First-principles data

Crystal	Symmetry	Method	Remark	Result	measured
Au4HfMg3	P4/mmm	r²SCAN	-	rigidity modulus 36.3 GPa; E-modulus 97.1 GPa; Poisson coefficient 0.34; density 12 g/cm^3; bulk modulus −V(∂P/∂V) 101 GPa; Ranganathan–Ostoja-Starzewski anisotropy index 2.0	-
Al3Sc5Ca	P6_3/mcm	r²SCAN	metallic, and in good metals electrons carry most of the heat	bulk/shear modulus ratio 1.34; longitudinal acoustic velocity 6.68 km s⁻¹; S-wave velocity V_S 4.08 km s⁻¹; Debye velocity 4.51 km s⁻¹; characteristic Debye temperature Θ 477 K; minimal lattice thermal conductivity (k_min) 1.0 W/(m K)	-
Co2BiTlCl8	R-3	r²SCAN+U+rVV10	-	m_e* (∥ ab) 7.7 m_e	-
La6Bi2Te3Se	C2/m	HSE	-	calculated band gap with SOC 0.00 eV	-
Mn2Pt5Cu	I4/mmm	r²SCAN	-	B_0 215 GPa	-
LaIrCuSi2	I-4m2	r²SCAN	-	average volume of lanthanum atoms by Bader partitioning 20.1 Å³; average volume of iridium atoms by Bader partitioning 23.0 Å³; average volume of copper atoms by Bader partitioning 13.3 Å³; average volume of silicon atoms by Bader partitioning 15.3 Å³	-
Ti4N	Cmmm	r²SCAN	-	mean atomic volume 15 Å³ per atom	-
orthorhombic antiperovskite Ba3SiO	-	r²SCAN+rVV10	-	elastic stiffness C11 67.4 GPa; elastic stiffness C12 24.3 GPa; elastic stiffness C13 30.7 GPa; elastic stiffness C22 74.6 GPa; elastic stiffness C23 29.6 GPa; elastic stiffness C33 74.1 GPa	-
V8Ta3Zr	P3m1	r²SCAN	-	zz component of the Zr electric-field-gradient tensor in its principal axis system 0.23 ×10²¹ V/m²; Zr quadrupolar asymmetry parameter η_Q 0.00; absolute value of eQV_zz/h at the zirconium nucleus 0.985 MHz; highest Zr NQR frequency 0.296 MHz	-
AgCrSe2 (silver chromium diselenide)	R-3m	r²SCAN	-	B_0 76 GPa	AgCrSe2 (R3m): bulk modulus = 57.8 GPa (roughly, at room temperature, from ultrasonic speeds of sound)
HgHfCl6	R-3	r²SCAN+rVV10	-	enthalpy of formation -1.6 eV/atom	-
GaZnCl4	P-1	r²SCAN+rVV10	-	enthalpy of formation -1.3 eV/atom	-